Calculated properties

Task: estimate the r²SCAN+U result for RaV₁₃O₁₈ (space group P1).
Answer: largest atomic moment 1.89 μB, magnetisation 0.00 T and lead of parallel spins over the best other order -122 meV per magnetic atom

Task: estimate the r2SCAN result for Ba5Pa3O12 (space group P21/c) (remark: the magnetic order is undecided).
Answer: largest atomic moment 0.27 μB, magnetisation 0.03 T, size of the spin polarisation at Fermi level 100 % and lead of parallel spins over the best other order 1 meV per magnetic atom

Q: What does r²SCAN+U give for bismuth cuprate (space group P4/ncc)?
A: The largest atomic moment is 0.65 μB, the magnetisation is 0.00 T and the lead of parallel spins over the best other order is -7 meV per magnetic atom.
Experimentally, it has an ordered moment of 0.85 μB (for Cu, by neutron diffraction).

Task: estimate the r2SCAN result for Co₂Ni₄Cu (space group I4/mmm).
Answer: largest atomic moment 2.01 μB, magnetisation 0.99 T, size of the spin polarisation at Fermi level 62 % and lead of parallel spins over the best other order 5 meV per magnetic atom

Q: What does r2SCAN give for cubic perovskite strontium nickelate?
A: The largest atomic moment is 0.82 μB, the magnetisation is 0.25 T, the size of the spin polarisation at Fermi level is 76 % and the lead of parallel spins over the best other order is 38 meV per magnetic atom.

Q: What does r²SCAN+rVV10 give for TiNiSb (space group F-43m)?
A: The largest atomic moment is 0.41 μB, the magnetisation is 0.00 T, the size of the spin polarisation at Fermi level is 0.00 % and the lead of parallel spins over the best other order is -7 meV per magnetic atom.

Task: estimate the r²SCAN+U+rVV10 result for Ca2Cu(PO4)2 (space group C2/m).
Answer: largest atomic moment 0.72 μB, magnetisation 0.00 T and lead of parallel spins over the best other order -12 meV per magnetic atom

Task: estimate the r2SCAN result for double perovskite La₂ZnIrO₆ (remark: the magnetic order is undecided).
Answer: largest atomic moment 0.46 μB, magnetisation 0.09 T and lead of parallel spins over the best other order 1 meV per magnetic atom
As measured, it has an ordered moment of 0.87 μB (monoclinic double perovskite, for Ir, 1.8 K, neutron powder diffraction).